Q: What does r2SCAN give for BiO2 (Pmc21)?
A: The clamped-ion dielectric permittivity ε(∞) is 5.54, the ionic dielectric constant is 10.6, the refractive index (RI) is 2.35, the birefringence Δn is 0.218, the reflectance in the transparent region below the gap is 0.163 and the electronic dipole polarizability is 7.56 Å³ per formula unit.

Task: estimate the HSE06 result for CaMgNiH<sub>4</sub> (P2<sub>1</sub>3, no. 198).
Answer: clamped-ion dielectric permittivity ε(∞) 6.08, refractive index (RI) 2.46, birefringence Δn 0.000, reflectance in the transparent region below the gap 0.179 and electronic dipole polarizability 11.3 Å³ per formula unit

Q: What does r2SCAN and r2SCAN+rVV10 give for CdZn<sub>4</sub>Te<sub>4</sub>Se (Imm2, no. 44)?
A: The clamped-ion dielectric permittivity ε(∞) is 7.56, the ionic dielectric constant is 2.75, the refractive index (RI) is 2.75, the birefringence Δn is 0.017, the reflectance in the transparent region below the gap is 0.218 and the electronic dipole polarizability is 46.0 Å³ per formula unit.

Task: estimate the r2SCAN result for Na<sub>2</sub>CuAs (Cmcm, no. 63).
Answer: clamped-ion dielectric permittivity ε(∞) 9.29, ionic dielectric constant 5.60, refractive index (RI) 3.05, birefringence Δn 1.064, reflectance in the transparent region below the gap 0.256 and electronic dipole polarizability 14.5 Å³ per formula unit

Task: estimate the r2SCAN+U and HSE06 result for CoFeO(PO<sub>4</sub>) (Pnma, no. 62).
Answer: clamped-ion dielectric permittivity ε(∞) 3.85, ionic dielectric constant 6.56, refractive index (RI) 1.96, birefringence Δn 0.191, reflectance in the transparent region below the gap 0.105 and electronic dipole polarizability 10.2 Å³ per formula unit

Task: estimate the r2SCAN and r2SCAN+rVV10 result for CuC<sub>3</sub>N<sub>3</sub>H<sub>4</sub>Cl (P-1, no. 2).
Answer: clamped-ion dielectric permittivity ε(∞) 3.26, ionic dielectric constant 1.17, refractive index (RI) 1.81, birefringence Δn 0.323, reflectance in the transparent region below the gap 0.082 and electronic dipole polarizability 13.2 Å³ per formula unit

Q: What does r2SCAN give for Zn4V2O9 (P-3c1)?
A: The clamped-ion dielectric permittivity ε(∞) is 6.13, the ionic dielectric constant is 22.2, the refractive index (RI) is 2.48, the birefringence Δn is 0.137, the reflectance in the transparent region below the gap is 0.180 and the electronic dipole polarizability is 22.7 Å³ per formula unit.

Q: What does HSE06 give for Cu<sub>6</sub>TaVSe<sub>8</sub> (P-4m2, no. 115)?
A: The clamped-ion dielectric permittivity ε(∞) is 6.34, the refractive index (RI) is 2.52, the birefringence Δn is 0.002, the reflectance in the transparent region below the gap is 0.186 and the electronic dipole polarizability is 54.3 Å³ per formula unit.

Q: What does r2SCAN+U and HSE06 give for nickel cobalt pyrophosphate (C2, no. 5)?
A: The clamped-ion dielectric permittivity ε(∞) is 3.08, the ionic dielectric constant is 5.89, the refractive index (RI) is 1.76, the birefringence Δn is 0.023, the reflectance in the transparent region below the gap is 0.075 and the electronic dipole polarizability is 11.5 Å³ per formula unit.

Task: estimate the r2SCAN result for calcium tin oxide (P2<sub>1</sub>/c, no. 14).
Answer: clamped-ion dielectric permittivity ε(∞) 3.77, ionic dielectric constant 9.99, refractive index (RI) 1.94, birefringence Δn 0.052, reflectance in the transparent region below the gap 0.102 and electronic dipole polarizability 7.39 Å³ per formula unit

Q: What does HSE06 give for Ba2Mg(BO3)2 (R-3m)?
A: The clamped-ion dielectric permittivity ε(∞) is 3.18, the refractive index (RI) is 1.78, the birefringence Δn is 0.111, the reflectance in the transparent region below the gap is 0.079 and the electronic dipole polarizability is 13.8 Å³ per formula unit.

Q: What does r2SCAN and r2SCAN+rVV10 give for CdZn<sub>3</sub>Te<sub>4</sub> (P-43m, no. 215)?
A: The clamped-ion dielectric permittivity ε(∞) is 7.78, the ionic dielectric constant is 2.69, the refractive index (RI) is 2.79, the birefringence Δn is 0.000, the reflectance in the transparent region below the gap is 0.223 and the electronic dipole polarizability is 39.3 Å³ per formula unit.

Task: estimate the r2SCAN result for γ-eucryptite (LiAlSiO<sub>4</sub>).
Answer: clamped-ion dielectric permittivity ε(∞) 2.46, ionic dielectric constant 2.80, refractive index (RI) 1.57, birefringence Δn 0.010, reflectance in the transparent region below the gap 0.049 and electronic dipole polarizability 6.30 Å³ per formula unit
When LiAlSiO4 (eucryptite) is measured, the size of the birefringence is 0.014 (at 589 nm). When LiAlSiO4 (α-eucryptite) is measured, the refractive index is 1.572 (single crystal, at 589 nm, single value).

Q: What does r2SCAN give for Li2O (P42/mnm)?
A: The clamped-ion dielectric permittivity ε(∞) is 2.81, the ionic dielectric constant is 4.30, the refractive index (RI) is 1.68, the birefringence Δn is 0.126, the reflectance in the transparent region below the gap is 0.064 and the electronic dipole polarizability is 2.52 Å³ per formula unit.
When Li2O (Fm-3m) is measured, the electronic permittivity is 2.68 (infrared reflectivity) and the refractive index is 1.644 (at 589.3 nm, 293 K).

Task: estimate the HSE06 result for Li<sub>8</sub>Ta<sub>2</sub>O<sub>9</sub> (P-1, no. 2).
Answer: clamped-ion dielectric permittivity ε(∞) 3.33, refractive index (RI) 1.83, birefringence Δn 0.042, reflectance in the transparent region below the gap 0.085 and electronic dipole polarizability 18.8 Å³ per formula unit

Q: What does HSE06 give for Mg<sub>3</sub>Fe<sub>4</sub>V<sub>6</sub>O<sub>24</sub> (P-1, no. 2)?
A: The clamped-ion dielectric permittivity ε(∞) is 4.16, the refractive index (RI) is 2.04, the birefringence Δn is 0.075, the reflectance in the transparent region below the gap is 0.117 and the electronic dipole polarizability is 56.5 Å³ per formula unit.

Q: What does HSE06 give for calcium hafnate (R-3c, no. 167)?
A: The clamped-ion dielectric permittivity ε(∞) is 3.84, the refractive index (RI) is 1.96, the birefringence Δn is 0.035, the reflectance in the transparent region below the gap is 0.105 and the electronic dipole polarizability is 7.51 Å³ per formula unit.

Q: What does HSE06 give for Fe<sub>9</sub>O<sub>10</sub> (P-1, no. 2)?
A: The clamped-ion dielectric permittivity ε(∞) is 5.72, the refractive index (RI) is 2.39, the birefringence Δn is 0.308, the reflectance in the transparent region below the gap is 0.168 and the electronic dipole polarizability is 28.9 Å³ per formula unit.

Task: estimate the HSE06 result for Ga<sub>2</sub>Ge<sub>2</sub>O<sub>7</sub> (P2<sub>1</sub>/c, no. 14).
Answer: clamped-ion dielectric permittivity ε(∞) 3.20, refractive index (RI) 1.79, birefringence Δn 0.010, reflectance in the transparent region below the gap 0.080 and electronic dipole polarizability 13.3 Å³ per formula unit

Q: What does r2SCAN give for Sr<sub>2</sub>Ti<sub>6</sub>O<sub>11</sub>N<sub>2</sub> (Cm, no. 8)?
A: The clamped-ion dielectric permittivity ε(∞) is 5.48, the ionic dielectric constant is 28.5, the refractive index (RI) is 2.34, the birefringence Δn is 0.152, the reflectance in the transparent region below the gap is 0.161 and the electronic dipole polarizability is 37.5 Å³ per formula unit.

Task: estimate the HSE06 result for double perovskite Sr<sub>2</sub>LuIrO<sub>6</sub>.
Answer: clamped-ion dielectric permittivity ε(∞) 5.65, refractive index (RI) 2.38, birefringence Δn 0.072, reflectance in the transparent region below the gap 0.166 and electronic dipole polarizability 19.4 Å³ per formula unit

Task: estimate the HSE06 result for Dy3WO6(BO3) (P63).
Answer: clamped-ion dielectric permittivity ε(∞) 3.92, refractive index (RI) 1.98, birefringence Δn 0.024, reflectance in the transparent region below the gap 0.108 and electronic dipole polarizability 19.4 Å³ per formula unit

Q: What does HSE06 give for Sm<sub>2</sub>Bi<sub>2</sub>Ti<sub>3</sub>O<sub>12</sub> (I4/mmm, no. 139)?
A: The clamped-ion dielectric permittivity ε(∞) is 5.38, the refractive index (RI) is 2.32, the birefringence Δn is 0.059, the reflectance in the transparent region below the gap is 0.158 and the electronic dipole polarizability is 33.3 Å³ per formula unit.

Q: What does HSE06 give for BaMg<sub>2</sub>S<sub>3</sub> (Immm, no. 71)?
A: The clamped-ion dielectric permittivity ε(∞) is 4.57, the refractive index (RI) is 2.14, the birefringence Δn is 0.062, the reflectance in the transparent region below the gap is 0.131 and the electronic dipole polarizability is 18.0 Å³ per formula unit.